DFT results

Compound, Space group, Case, Functional, Calculated smallest direct gap [eV], lab value
Bi2OSe2, P4/nmm, -, DFT-PBE, 0.800, -
SnGe4STe4, R3m, "(11-20) surface, 4.2 Å film", hybrid DFT (HSE06), 1.117, -
Na2CdSnTe4, I-42m, "(100) surface, 8.2 Å film", DFT-PBEsol, 1.088, -
wurtzite ZnSe, P63mc, "(10-10) surface, 13.8 Å film", DFT (LDA), 1.508, "bulk ZnSe (wurtzite, P63mc): band gap 2.8 eV"
chalcopyrite-type ZnGeP2, -, "(110) face, 5.8 Å thick", HSE03, 0.844, "bulk ZnGeP2 (chalcopyrite, I-42d): smallest direct gap 2.37 eV (298 K)"
rock-salt PbTe, -, -, PW91, 0.706, "smallest direct gap 0.32 eV (rocksalt, 300 K, direct)"
InGaSe2, R3m, "sheet, 2 layers", HSE06@PBE, 1.726, -
2H-WSSe, P63mc, "freestanding sheet, 2-layer slab", PBE0@PBE, 2.360, "WSSe (alloy, P63/mmc): optical gap 1.77 eV (1 layer, micro-photoluminescence peak)"